DFT results

compound  space group  case  functional  remark  top zone-centre optical mode [cm-1]  lab value
GaAlNP  R3m  at 2.5 GPa  r²SCAN  without LO-TO splitting  570  -
tetragonal tungsten trioxide  P4/nmm  -  PBEsol  without LO-TO splitting  1036  -
cubic cadmium sulfide  F-43m  +2% axial strain in the [111] direction  PBE+D3(BJ)  without LO-TO splitting  231  CdS (F-43m): highest zone-centre phonon = 246 cm⁻¹ (film, 4.1 nm, 100 K, in situ resonant Raman)
SrMg  Pm-3m  at 4 GPa  LDA  without LO-TO splitting  217  -
wurtzite boron phosphide  -  +1% biaxial (0001) strain at constant perpendicular cell length  SCAN  without LO-TO splitting  805  unstrained BP (zinc blende, F-43m): highest zone-centre phonon = 794 cm⁻¹ (300 K, Raman scattering)
GaAlAsSb  R3m  -  PBE  without LO-TO splitting  310  -
beta-magnesium chloride  -  -  PBEsol+D3(BJ)  without LO-TO splitting  372  -
Tl3NbSe4  I-43m  -  PBE  without LO-TO splitting  303  -
zinc-blende GaAs  F-43m  +1.5% biaxial strain in the (110) plane  GFN1-xTB (tight binding)  without LO-TO splitting  210  unstrained GaAs (F-43m): highest zone-centre phonon = 269 cm⁻¹ (far-infrared ellipsometry)
rock-salt tantalum nitride  -  -  PET-OMat-S (machine-learned potential)  without LO-TO splitting  392  -
Ag3Bi  Pm-3m  -  SevenNet-l3i5 (machine-learned potential)  without LO-TO splitting  94  -
NbOI2  C2  -3% uniaxial strain along [001]  MACE-MPA-0+D3(BJ) (machine-learned potential)  without LO-TO splitting  491  unstrained NbOI2 (C2): highest zone-centre phonon = 612 cm⁻¹ (Raman)
alpha-titanium  -  -  PET-OMat-S (machine-learned potential)  without LO-TO splitting  241  -
Sc3AlN4  Pm-3m  -  RPBE  without LO-TO splitting  539  -
Na2AlBC2  P-6m2  at 6 GPa  PBEsol  without LO-TO splitting  1014  -
magnesium silicon nitride  P3m1  (0001)-plane biaxial strain: +1.5%  PBE  without LO-TO splitting  1012  unstrained MgSiN2 (wurtzite-derived orthorhombic, Pna21): highest zone-centre phonon = 1026 cm⁻¹ (powder, Raman)